First-principles data

- Y2Mn2FeCoGe4 [C222]: HISS DOS within ~0.2 eV of EF 0.242 states/eV per atom, DOS spin polarization near EF -32.42 %, largest local magnetic moment (spin contribution) 4.178 μ_B
- Ba3Sn2PbO9 [No. 164]: HSE06 atomic volume 14.5 Å³/atom
- L12 TiPt3: r2SCAN-L atomic volume 15.4 Å³/atom; vs measured: volume = 14.80 Å³/atom (diffraction)
- B2 PdIn, ε_[111] = +2.25%, uniaxial: MACE-MPA-0 (machine-learned potential) atomic volume 18.0 Å³/atom
- Ta2NbAsN2 [No. 38]: r²SCAN E_form -0.89 eV per atom
- Sr2Mg2Pd2SnGe3 [C2]: HISS DOS within ~0.4 eV of EF 0.293 states/eV per atom, formation energy referenced to the I-4m2 phases of SrMgPdGe2 and SrMgPdSn2 4.709 meV per atom
- Hf2ZrS4Se2 [P3m1]: HSE06+D3(BJ) atomic volume 21.9 Å³/atom
- Co2AlNi2 [No. 12]: EAM (force field) (remark: without LO-TO splitting) maximum zone-center phonon frequency (no LO-TO splitting) 325 cm^-1
- K2CaCdP2 [No. 115]: PBEsol elastic constant C33 48.57 GPa, elastic constant C44 12.32 GPa, Poisson's ratio (Hill) 0.258, vL (polycrystal) 4.270 km/s, speed of sound (shear waves, polycrystal) 2.440 km/s, Debye temperature (elastic) 269.1 K
- ordered Cs0.5Li0.5I [No. 129]: PBEsol incompressibility 12 GPa
- Hf2Mo [Cmcm]: WC DOS within ~0.2 eV of EF 1.119 states/eV per atom
- BaLuAgSe3 [No. 63]: optB86b-vdW (remark: doubtful: it includes the strain energy of another functional's geometry) E_form -1.55 eV per atom